Simulation summary

r²SCAN predicts that WTaIrPt [Pmm2] (at 12 GPa) has a V/N of 15.0 A^3/atom.
GFN1-xTB (tight binding) gives WSSe [P-3m1] a calculated bandgap of 1.45 eV. In experiments on WSSe (P3m1), the optical gap is 1.84 eV (film, 1 layer, photoluminescence band centre).
PBE0 predicts that cubic strontium tin oxide (at 5 GPa) has a calculated bandgap of 4.32 eV. In the lab, SrSnO3 (Pnma) at ambient pressure shows a band gap of 4.16 eV.
GGA-PBEsol gives wurtzite mercuric telluride [P6_3mc] (+1.5% biaxial strain in the (11-20) plane, other dimensions held) (remark: without LO-TO splitting) a highest-frequency Γ mode without LO–TO splitting of 127 cm-1. As measured, HgTe (zinc blende, F-43m) has a highest zone-centre phonon of 116 cm⁻¹ (film, 1.5 K, resonant Raman scattering).
PBE+D3(BJ) predicts that WMo3Se8 [Imm2] has a V/N of 19.8 A^3/atom.
DFT-LDA gives a sheet of HfZrTiS6 a calculated bandgap of 0.61 eV.
GGA-PBE predicts that RuCo2Ag [P3m1] has a heat of formation of 0.30 eV/atom.
GGA-PBEsol gives L12 Fe3Pd [Pm-3m] a net magnetic moment μ of 2.11 Bohr magnetons per atom.
PBE+U predicts that Eu4Pd8Cu4C [P4/mmm] has a net magnetic moment μ of 1.65 Bohr magnetons per atom.
PBE+D3(BJ) predicts that cubic perovskite sodium magnesium trifluoride (remark: doubtful) has an orientationally averaged effective hole mass (harmonic average) of 2.680 m0.
GW (G₀W₀@PBE) predicts that ScAl4GaN6 [P3m1] has a calculated lowest direct bandgap of 4.473 eV.
DFT-LDA gives Co3Ni5Si3Ge [Pm] (+1.12% shear strain between [001] and [100]) a calculated bandgap of 0.00 eV.
HSE06@PBE gives InGa2Al2As5 [Cm] (+2% biaxial strain in the (001) plane, other dimensions held) a calculated lowest direct bandgap of 1.179 eV.
GGA-PBE predicts that Cd3ZnSe4 [P3m1] (-0.75% biaxial strain in the (0001) plane) has an average electron effective mass of 0.07 m0.
r²SCAN gives SnGe3O8 [P2] (+2% uniaxial strain along [001], other dimensions held) an average electron effective mass of 0.21 m0.
PBE+D3 predicts that hcp magnesium metal [P6_3/mmc] has an average DOS within approximately ±0.2 eV of the Fermi level of 0.421 states/eV per atom.